Q: What does OFR2 give for BaCaIn₂Al₂Te₈ [#89] (-2% (001) biaxial strain)?
A: The volume is 33.2 Å³/atom.

Q: What does WC give for tetragonal K$_4$H$_3$F [No. 139] (external pressure of 1.5 GPa)?
A: The volume is 19.3 Å³/atom.

Q: What does DFT (LDA) give for chalcopyrite MgGeP$_2$?
A: The volume is 21.4 Å³/atom.

Task: estimate the SCAN+rVV10 result for TaIrGe [F-43m].
Answer: volume 17.3 Å³/atom

Q: What does DFT (PBEsol) give for A15 Fe (-1.2% (001) biaxial strain)?
A: The volume is 10.7 Å³/atom.
Experiment gives unstrained Fe (Im-3m) a volume of 11.70 Å³/atom (8 K, diffraction).

Q: What does PET-OMat-S (machine-learned potential) give for rhombohedral CdSnO$_3$ (cadmium tin oxide) [No. 161]?
A: The volume is 13.0 Å³/atom.

Q: What does DFT (r2SCAN) give for monoclinic CaCd$_2$Ga$_2$N$_4$ (calcium cadmium gallium nitride) [No. 8]?
A: The volume is 13.8 Å³/atom.

Task: estimate the DFT (r2SCAN) result for tetragonal intermetallic AgAuIn$_2$ [No. 123] (external pressure of 10 GPa).
Answer: volume 18.7 Å³/atom